Calculated properties

## Sc₄CBiSb [#63]
r2SCAN results
volume: 21 Å³/atom

## TeSe₂ [#65]
r2SCAN+rVV10 results
volume: 31 Å³/atom

## RbSbAs₂O₈ [#148]
r2SCAN results
volume: 16 Å³/atom

## In₈IrLa₂ [#123]
r2SCAN results
volume: 25 Å³/atom
measured: volume = 24.79 Å³/atom (293 K, diffraction)

## Yb3Cu6Sn5 [Immm]
r2SCAN results
volume: 19 Å³/atom
measured: volume = 19.66 Å³/atom (diffraction)

## Pd₉Nb₂Sc [#123]
r2SCAN results
volume: 15 Å³/atom

## caesium hexachloroantimonate (CsSbCl₆) [#15]
r2SCAN+rVV10 results
volume: 29 Å³/atom

## In₃Co₂Ti₃ [#189]
r2SCAN results
volume: 17 Å³/atom

## Sc4AgZn2Ga [R-3m]
r2SCAN results
volume: 19 Å³/atom

## BiMgCa [#139]
r2SCAN+rVV10 results
volume: 28 Å³/atom

## La₃LiGeS₇ [#173]
r2SCAN results
volume: 23 Å³/atom

## RuSrSi₃ [#107]
r2SCAN results
volume: 18 Å³/atom